Computed values

Q: What does r2SCAN give for KWN2F (P4/mmm) (in the RbWN2F lattice)?
A: The density of states within about 0.2 eV of the Fermi level is 0.324 states/eV per atom.

Q: What does LDA give for InNaSe (P4/mmm)?
A: The density of states within about 0.2 eV of the Fermi level is 0.314 states/eV per atom, the mean Fermi velocity is 7.252 10⁵ m/s, the shear modulus (Hill average) is 12.61 GPa, the Young's modulus (Hill average) is 32.18 GPa, the elastic constant C11 is 38.15 GPa and the elastic constant C12 is 21.16 GPa.

Q: What does r2SCAN give for NbAl (Cmmm)?
A: The density of states within about 0.2 eV of the Fermi level is 0.400 states/eV per atom, the mean Fermi velocity is 6.010 10⁵ m/s, the shear modulus (Hill average) is 72.97 GPa, the Young's modulus (Hill average) is 189.1 GPa, the Poisson's ratio (Hill average) is 0.295 and the longitudinal speed of sound in a polycrystal is 6.484 km/s.

Q: What does PBE give for W2Ni3Co3 (Amm2)?
A: The density of states within about 0.2 eV of the Fermi level is 0.786 states/eV per atom.

Task: estimate the PBEsol result for rock-salt titanium monocarbide (Fm-3m).
Answer: density of states within about 0.2 eV of the Fermi level 0.150 states/eV per atom, mean Fermi velocity 5.629 10⁵ m/s, shear modulus (Hill average) 191.3 GPa, Young's modulus (Hill average) 464.0 GPa, elastic constant C11 559.9 GPa and elastic constant C12 123.3 GPa
In experiments on it, the shear modulus is 182 GPa (cubic, polycrystal, 293 K), the Young's modulus is 450 GPa (fcc), the C11 is 500 GPa (cubic, single crystal, 298 K) and the C12 is 113 GPa.

Q: What does r2SCAN give for CrB-type HfAl (Cmcm) (at 5 GPa)?
A: The density of states within about 0.2 eV of the Fermi level is 0.485 states/eV per atom, the mean Fermi velocity is 5.429 10⁵ m/s and the melting point is 2024 K.
In experiments on HfAl (Cmcm) at ambient pressure, the melting point is 2073 K (congruent melting point from the assessed Al-Hf phase diagram).

Q: What does TPSS give for MoTeO4 (Cmmm)?
A: The density of states within about 0.2 eV of the Fermi level is 0.248 states/eV per atom, the spin polarisation near the Fermi level is 98.68 % and the largest spin moment on one atom is 1.722 μB.

Task: estimate the PBE result for TaWSi2 (P4/mmm).
Answer: density of states within about 0.2 eV of the Fermi level 0.680 states/eV per atom and mean Fermi velocity 5.598 10⁵ m/s

Q: What does r2SCAN+rVV10 give for Re2S3Se (P3m1)?
A: The density of states within about 0.2 eV of the Fermi level is 0.750 states/eV per atom.

Task: estimate the PBE result for ordered Zr0.25Ti0.75Si0.5Ge0.5 (Pm).
Answer: density of states within about 0.2 eV of the Fermi level 0.440 states/eV per atom

Task: estimate the LDA result for InGa2AlSe6 (R3) (-3% uniaxial strain along [0001]) (remark: doubtful: the k-mesh, or the interpolation on it, may be too coarse).
Answer: density of states within about 0.2 eV of the Fermi level 0.012 states/eV per atom

Q: What does PBE give for C16 Zr2Ni (I4/mcm)?
A: The density of states within about 0.2 eV of the Fermi level is 1.089 states/eV per atom.

Q: What does PBE+D3(BJ) give for VPtTe4 (C2/m)?
A: The density of states within about 0.2 eV of the Fermi level is 0.543 states/eV per atom, the spin polarisation near the Fermi level is 43.59 % and the largest spin moment on one atom is 1.442 μB.

Task: estimate the PBE result for Ba2Ti2Se3Te3 (P-6m2) (at 2 GPa).
Answer: density of states within about 0.2 eV of the Fermi level 0.426 states/eV per atom

Task: estimate the PBE result for B2 CoAl (Pm-3m).
Answer: density of states within about 0.2 eV of the Fermi level 0.436 states/eV per atom

Q: What does LDA give for ordered SnSi1.5Ge1.5C (R3m)?
A: The density of states within about 0.2 eV of the Fermi level is 0.131 states/eV per atom.

Q: What does PBE+D3(BJ) give for dhcp aluminum (+3% isotropic strain within the (0001) plane)?
A: The density of states within about 0.2 eV of the Fermi level is 0.413 states/eV per atom, the mean Fermi velocity is 12.77 10⁵ m/s, the energy relative to the unstrained cell is 12.94 meV/atom and the mean in-plane stress, positive in tension is 3.414 GPa.

Task: estimate the r2SCAN result for YB6 (Pm-3m).
Answer: density of states within about 0.2 eV of the Fermi level 0.120 states/eV per atom

Task: estimate the PBEsol result for RhCo3Pt (R3m) (+1.6% isotropic strain within the (0001) plane).
Answer: density of states within about 0.2 eV of the Fermi level 1.300 states/eV per atom, spin polarisation near the Fermi level -33.38 %, largest spin moment on one atom 1.806 μB, energy relative to the unstrained cell 9.599 meV/atom and mean in-plane stress, positive in tension 7.818 GPa

Q: What does LDA give for CoNiSi2 (P4/mmm) (biaxially strained by -3.6% in the (100) plane, cell otherwise fixed)?
A: The density of states within about 0.2 eV of the Fermi level is 0.442 states/eV per atom, the energy relative to the unstrained cell is 44.18 meV/atom and the mean in-plane stress, positive in tension is -20.64 GPa.

Q: What does PBEsol give for HfRuPtSi2 (I-4m2)?
A: The density of states within about 0.2 eV of the Fermi level is 0.351 states/eV per atom.

Q: What does PBE give for YTiCoNi (Pmc21) (in the YScCoNi lattice)?
A: The density of states within about 0.2 eV of the Fermi level is 1.090 states/eV per atom.

Q: What does r2SCAN give for bcc tantalum metal (at 2 GPa)?
A: The density of states within about 0.2 eV of the Fermi level is 1.242 states/eV per atom, the mean Fermi velocity is 6.245 10⁵ m/s, the shear modulus (Hill average) is 73.37 GPa, the Young's modulus (Hill average) is 197.3 GPa, the elastic constant C11 is 292.9 GPa and the elastic constant C12 is 171.1 GPa.
Experimentally, Ta (Im-3m) at ambient pressure has a shear modulus of 70 GPa. Experimentally, Ta (bcc, Im-3m) at ambient pressure has a Young's modulus of 186.2 GPa, a C11 of 267 GPa and a C12 of 158 GPa (single crystal).

Task: estimate the PBEsol result for TiWGe2Si2 (C2).
Answer: density of states within about 0.2 eV of the Fermi level 0.414 states/eV per atom

Q: What does rev-vdW-DF2 give for rock-salt ZrC (Fm-3m)?
A: The density of states within about 0.2 eV of the Fermi level is 0.153 states/eV per atom and the mean Fermi velocity is 5.587 10⁵ m/s.

Task: estimate the PBEsol result for Ba2BiNbO6 (P4/mmm).
Answer: density of states within about 0.2 eV of the Fermi level 0.114 states/eV per atom

Q: What does r2SCAN+rVV10 give for NbWS2Se2 (P-6m2) (+1% biaxial strain in the (0001) plane)?
A: The density of states within about 0.2 eV of the Fermi level is 0.486 states/eV per atom.

Task: estimate the LDA (VWN) result for Hf2Nb2TiC5 (I4mm).
Answer: density of states within about 0.2 eV of the Fermi level 0.283 states/eV per atom

Task: estimate the r2SCAN result for GaGe3 (Fm-3m) (remark: doubtful).
Answer: density of states within about 0.2 eV of the Fermi level 0.528 states/eV per atom and mean Fermi velocity 10.71 10⁵ m/s

Q: What does PBE give for Ru2Cu (Fm-3m)?
A: The density of states within about 0.2 eV of the Fermi level is 1.558 states/eV per atom and the mean Fermi velocity is 3.396 10⁵ m/s.

Task: estimate the AM05 result for Ni2CuZn3 (P4/mmm) (-2% isotropic strain within the (110) plane).
Answer: density of states within about 0.2 eV of the Fermi level 0.358 states/eV per atom

Q: What does LDA (VWN) give for α-titanium (+2.4% isotropic strain within the (0001) plane)?
A: The density of states within about 0.2 eV of the Fermi level is 1.123 states/eV per atom.